When Cs₂AuCuTeSe in Cm, No. 8 ((1,1) superlattice) is calculated with r2SCAN+D4, the cell volume per atom is 40 Å^3/atom.
We ran r²SCAN on InSnBi in P3m1, No. 156 and found that its cell volume per atom is 29 Å^3/atom.
When HfZrInN in P2/c, No. 13 ((2,2) superlattice) is calculated with MACE-MPA-0 (machine-learned potential), the cell volume per atom is 17 Å^3/atom.
When RbKH₂S₂O₆ in P1, No. 1 ((1,1) superlattice) is calculated with r²SCAN, the cell volume per atom is 14 Å^3/atom.
When MnP-type NiSi in Pnma is calculated with PET-OMat-S (machine-learned potential), the cell volume per atom is 12 Å^3/atom. Experimentally, NiSi (Pnma) has a volume of 12.09 Å³/atom (diffraction).
When Cr₂Rh in Fd3̄m, No. 227 is calculated with PET-OMat-S (machine-learned potential), the cell volume per atom is 12 Å^3/atom.
When Cu₆TiIn in P2₁/m, No. 11 ((2,2) superlattice) is calculated with PET-OMAD-S (machine-learned potential), the cell volume per atom is 13 Å^3/atom.
We ran WC on Ti₆GeSb in Amm2, No. 38 ((1,1) superlattice) and found that its cell volume per atom is 16 Å^3/atom.
When MoWPt₄Co₂ in Amm2, No. 38 ((1,1) superlattice) is calculated with PBEsol, the cell volume per atom is 14 Å^3/atom.
We ran MACE-MPA-0 (machine-learned potential) on HfZrCu₂Ga₂ in P3̄m1, No. 164 ((1,1) superlattice) and found that its cell volume per atom is 16 Å^3/atom.
When MoPdCoNiGe₂ in P4mm, No. 99 ((2,2) superlattice) is calculated with PET-OMat-S (machine-learned potential), the cell volume per atom is 14 Å^3/atom.
We ran PET-OMAD-S (machine-learned potential) on ReGaSi in P4/nmm, No. 129 and found that its cell volume per atom is 14 Å^3/atom.
We ran LDA on TaCoNiAl in F-43m (1 + 1 superlattice) and found that its cell volume per atom is 13 Å^3/atom.
We ran PBEsol on NbSnAs in P4/nmm, No. 129 and found that its cell volume per atom is 19 Å^3/atom.
When ZnCdSb₂P₂ in Pm, No. 6 ((1,1) superlattice) is calculated with LDA, the cell volume per atom is 21 Å^3/atom.
When TlInSb₄ in P6/mmm, No. 191 ((1,1) superlattice) is calculated with PBEsol, the cell volume per atom is 27 Å^3/atom.